DFT results

| Formula | Symmetry | Case | Functional | Mean atomic volume [Å³/atom] | experimental value |
|---|---|---|---|---|---|
| B1 yttrium monotelluride | - | - | r²SCAN | 29 | volume 28.30 Å³/atom (diffraction) |
| lithium bismuth chromium oxide (LiBiCr2O8) | P3, trigonal | nonmagnetic calculation | r2SCAN+rVV10 | 20 | - |
| KCdPO4 | Cc | - | r²SCAN | 16 | - |
| Rb6Ba3P4S16 | I-4c2 | - | r2SCAN+rVV10 | 28 | - |